First-principles data

Formula & Space group & System & Functional & Remark & Highest Γ-point phonon frequency [cm^-1] & measured \\
\hline
rock salt InN & Fm-3m, no. 225 & on the lattice of ZrN & r2SCAN meta-GGA & without LO-TO splitting & 334 & InN (F-43m): highest zone-centre phonon = 457 cm⁻¹ (film, Raman scattering) \\
Al2GaN3 & I-4m2, no. 119 & - & GGA-PBEsol & without LO-TO splitting & 766 & - \\
wurtzite InAs & - & +0.5% biaxial strain in the (11-20) plane & GFN1-xTB (tight binding) & without LO-TO splitting & 230 & InAs (P63mc): highest zone-centre phonon = 217.2 cm⁻¹ (nanostructure, 78 K, Raman scattering) \\
Nb2SnCGe2 & I-4m2, no. 119 & - & PET-OMAD-S (machine-learned potential) & without LO-TO splitting & 699 & - \\
Sb2Se3 & - & atomically thin sheet & PBE+D3(BJ) & without LO-TO splitting & 214 & - \\
ordered Cd0.5Hg0.5S & R3m, no. 160 & - & GGA-PBE & without LO-TO splitting & 274 & - \\
SnHfS4 & P2/m, no. 10 & - & PBE+D3(BJ) & without LO-TO splitting & 327 & - \\
NiPt2Re & P4/mmm, no. 123 & - & GGA-PBEsol & without LO-TO splitting & 192 & - \\